First-principles data

Ba$_3$RhMn$_2$O$_9$ (R3m, no. 160) / PET-OMat-S (machine-learned potential) / B$_0$: 90 GPa
PbCd2SeTe2 (Cm) / SevenNet-0 (machine-learned potential) (remark: doubtful: the cell is unstable against strain in DFT) / B$_0$: 30 GPa
Hf2V (P-3m1) / PET-OMat-S (machine-learned potential) / B$_0$: 110 GPa
Cu (Fm-3m) / CHGNet 0.3.0 (machine-learned potential) / B$_0$: 171 GPa; vs observed: bulk modulus 137 GPa
CdSiN$_2$ (R3m, no. 160) / PBE+D3(BJ) / B$_0$: 146 GPa
CsCl-type ScAg / SCAN / B$_0$: 91 GPa
TiW$_4$ (C2/m, no. 12) / EAM (force field) / B$_0$: 240 GPa
FePtNi$_2$ (Pmmm, no. 47) / EAM (force field) / B$_0$: 188 GPa
Sr2SbF (P4/mmm) / RPBE / B$_0$: 37 GPa
hcp Ru (P63/mmc) / GFN1-xTB (tight binding) / B$_0$: 215 GPa; vs observed: bulk modulus 327 GPa (hcp)
Co$_3$Pt$_4$Sn$_4$ (P3m1, no. 156) / SevenNet-0 (machine-learned potential) / B$_0$: 142 GPa
CrGeSeTe (R3m, no. 160) / MACE-MPA-0 (machine-learned potential) / B$_0$: 47 GPa